Computed values

## potassium blue bronze (Mo₁₀K₃O₃₀)
rVV10 results
volume: 14.3 Å³/atom
observed: volume = 14.08 Å³/atom (diffraction)

## ErAu in Pm-3m
HSEsol results
volume: 21.7 Å³/atom
observed: volume = 22.08 Å³/atom (diffraction)

## Ba6Ge25 in P4132
LDA results
volume: 23.8 Å³/atom

## CsCuZrS3 in Cmcm
PBEsol results
volume: 23.1 Å³/atom

## Tl2Cu2SnS4 in Ibam
BLYP results
volume: 26.1 Å³/atom
observed: volume = 22.58 Å³/atom (175 K, diffraction)

## CsErZnSe3 in Cmcm
revPBE results
volume: 32.4 Å³/atom
observed: volume = 29.45 Å³/atom (153 K, diffraction)

## gamma-CuI in F4̄3m
optB88-vdW results
volume: 28.0 Å³/atom
observed: volume = 29.08 Å³/atom (diffraction)

## Ruddlesden-Popper Sr2TiO4 in I4/mmm
PBEsol results
volume: 13.4 Å³/atom
observed: volume = 13.58 Å³/atom (diffraction)

## NaVSi2O6 in C2/c
PBE results
volume: 11.0 Å³/atom
observed: volume = 10.67 Å³/atom (diffraction)

## Au₂Ti in I4/mmm
BEEF-vdW results
volume: 17.6 Å³/atom
observed: volume = 16.74 Å³/atom (diffraction)

## Cu3Au-type Rh₃Hf
optB88-vdW results
volume: 15.3 Å³/atom
observed: volume = 14.96 Å³/atom (diffraction)

## cubic CaCsCl₃
PBE results
volume: 32.6 Å³/atom

## gamma-InSe
HSE06 results
volume: 32.3 Å³/atom

## AgAsSe₂ in R3̄m
rVV10 results
volume: 22.6 Å³/atom
observed: volume = 22.54 Å³/atom (diffraction)

## tetragonal WSi₂ in I4/mmm
LAK results
volume: 13.6 Å³/atom
observed: volume = 13.48 Å³/atom (diffraction)

## PdAg₂O₂ in Immm
MS2 results
volume: 13.4 Å³/atom
observed: volume = 13.56 Å³/atom (diffraction)

## matlockite-type PbBrF
MS2 results
volume: 22.1 Å³/atom
observed: volume = 22.10 Å³/atom (diffraction)

## cubanite (Fe₂CuS₃)
LAK results
volume: 19.7 Å³/atom
observed: volume = 18.58 Å³/atom (diffraction)

## SrB₆ in Pm3̄m
RPBE results
volume: 10.8 Å³/atom

## Ag₂NbS₈P₂ in Pnma
HSEsol results
volume: 20.8 Å³/atom
observed: volume = 20.92 Å³/atom (diffraction)

## C49 ZrSi₂
BLYP results
volume: 17.8 Å³/atom
observed: volume = 16.71 Å³/atom (diffraction)

## wurtzite AgI
r2SCAN-L results
volume: 36.1 Å³/atom
observed: volume = 34.03 Å³/atom (diffraction)

## Bi2O2Se in I4/mmm
r2SCAN results
volume: 18.6 Å³/atom
observed: volume = 18.49 Å³/atom (diffraction)

## tetragonal PdS
r2SCAN+D3 results
volume: 17.1 Å³/atom
observed: volume = 17.08 Å³/atom (diffraction)